First-principles data

crystal; space group; case; method; remark; result; experiment
cubic GeSe; -; P = 2 GPa; r2SCAN meta-GGA; -; mean atomic volume 21.5 Å³ per atom; GeSe (Pnma) at ambient pressure: volume 22.57 Å³/atom (diffraction)
Al1 N4 Sc2 Y1; P2/m, no. 10; uniaxially strained by -1.5% along [010]; GGA-PBEsol; -; "E_strain 2.856 meV per atom; σ_uniaxial (tensile > 0) -5.295 GPa"; -
ordered NbWS0.5Se3.5; Pm, no. 6; (001) in-plane biaxial strain of +1%; PBE+D3(BJ); -; "d_max from Se to its first coordination shell 2.611 Å; strain perpendicular to the (001) plane -0.384 %"; -
B1 CdO; -; -; TPSS; -; mean atomic volume 13.3 Å³ per atom; volume 12.95 Å³/atom (diffraction)
Al2 Ni1; P-3m1, no. 164; under biaxial strain of +1.5% in the (0001) plane, other dimensions fixed; GGA-PBEsol; without LO-TO splitting; top zone-centre optical mode 348 cm-1; -
cubic perovskite SrHfO3; -; -; GGA-PBE; doubtful: it includes the strain energy of another functional's geometry; formation energy -3.44 eV/atom; SrHfO3 (monoclinic): formation enthalpy -1783.6 kJ/mol (298 K)
Mo1 N2 Ti3; Imm2, no. 44; uniaxially strained by -1.5% along [001]; r2SCAN meta-GGA; -; "a 4.205 Å; b lattice parameter 4.173 Å; unit cell dimension c 8.467 Å; density 5.982 g/cm^3; nearest-neighbor distance averaged over all atoms 2.014 Å; shortest N–neighbor distance in the first coordination shell 1.969 Å"; -
Nb1 Se4 W1; -; isolated sheet; GGA-PBEsol; -; work function φ 5.40 eV; -
La1 O3 Y1; P3m1, no. 156; -; HSE03; -; calculated band gap 5.33 eV; -
Fe2BSb; P21; -; MACE-MPA-0 (machine-learned potential); -; bulk modulus B 108 GPa; -
Co1 Ge2 Mn2 Ru1; P-6m2, no. 187; -; PET-OMat-S (machine-learned potential); -; bulk modulus B 142 GPa; -
normal spinel MgGa2O4; -; -; GGA-PBE; doubtful: it includes the strain energy of another functional's geometry; formation energy -2.11 eV/atom; -
Pt1 Si2 Zr1; Pmn2_1, no. 31; -; PET-OMat-S (machine-learned potential); -; bulk modulus B 151 GPa; -
Sn4C3Ge; Amm2; -; PET-MAD-S 1.6 (machine-learned potential); -; lowest q = 0 optical phonon frequency ν_opt (minus sign if imaginary) 54.67 cm-1; -
Bi1 O6 Pb2 Sc1; P4/mmm, no. 123; -; WC; doubtful: it includes the strain energy of another functional's geometry; formation energy -1.66 eV/atom; -
Br1 Cl2 Cu3; Immm, no. 71; -; GFN1-xTB (tight binding); doubtful; hole effective mass mh* harmonically averaged over directions 2.315 mₑ; -
ordered CuIn0.5Ga0.5O2; P-3m1, no. 164; -; GGA-PBE; -; bulk modulus B 130 GPa; -
ordered Mo0.75W0.25S2; Imm2, no. 44; uniaxially strained by +0.75% along [001]; PBE+D3(BJ); -; mean atomic volume 17.4 Å³ per atom; -
24R-SiC; -; -; GGA-PBEsol; -; lowest q = 0 optical phonon frequency ν_opt (minus sign if imaginary) 109.8 cm-1; -
FeMo; Pm-3m; -; GGA-PBE; -; "elastic modulus C12 194.6 GPa; elastic modulus C44 101.0 GPa; maximum atom-resolved spin moment 1.959 μB; polycrystalline Poisson's ratio ν (Hill average) 0.364; speed of sound (longitudinal, polycrystalline) 5.726 km/s; polycrystalline transverse sound velocity 2.649 km/s"; -
Ca1 I6 Pb2; P3m1, no. 156; (0001) in-plane biaxial strain of +0.75%; HSE06@PBE; -; calculated lowest direct bandgap 2.957 eV; -
Hg1 S2 Sn1; P4mm, no. 99; -; rev-vdW-DF2; -; mean atomic volume 24.9 Å³ per atom; -
Ge2 Pt1 Ru3 Si2; Amm2, no. 38; -; GGA-PBE; -; calculated band gap 0.00 eV; -
C1 Ge3; P2/m, no. 10; (001) in-plane biaxial strain of -1.2%; SevenNet-l3i5 (machine-learned potential); doubtful: it relaxed to a cell whose proportions differ from the given one's by over 8%; mean atomic volume 18.5 Å³ per atom; -
Cr1 Mo1 N2; P-3m1, no. 164; under biaxial strain of +2.4% in the (0001) plane, other dimensions fixed; GGA-PBE; doubtful; calculated band gap 0.00 eV; -
ordered GaSb0.5P0.5As; I-4m2, no. 119; in the unit cell of Ga2AlPAs2; PW91; -; calculated band gap 0.00 eV; -
Al1 Ga1 N3 Y1; Imm2, no. 44; P = 4 GPa; PET-MAD-S 1.6 (machine-learned potential); -; mean atomic volume 10.7 Å³ per atom; -
Cl2 Cs1 I1; R-3m, no. 166; [0001]–[1-100] shear strain: +4.5%; PBE0@PBE; -; calculated lowest direct bandgap 4.346 eV; -
ordered Si0.5Ge0.5; Imm2, no. 44; -; r2SCAN meta-GGA; -; "polycrystalline transverse sound velocity 4.017 km/s; Debye temperature ΘD from the average sound velocity 476.0 K"; -
rutile-type CrO2; -; starting from the rutile prototype; GGA-PBE; -; mean atomic volume 9.7 Å³ per atom; volume 9.50 Å³/atom (diffraction)
B1 N3 Sc2; P-3m1, no. 164; -; LDA (VWN); -; near-Fermi-level density of states (DOS, window half-width ≈ 0.2 eV) 0.016 states/eV per atom; -
La1 Na1 O6 Pb2; I-42m, no. 121; -; r2SCAN meta-GGA; -; hole effective mass mh* harmonically averaged over directions 0.742 mₑ; -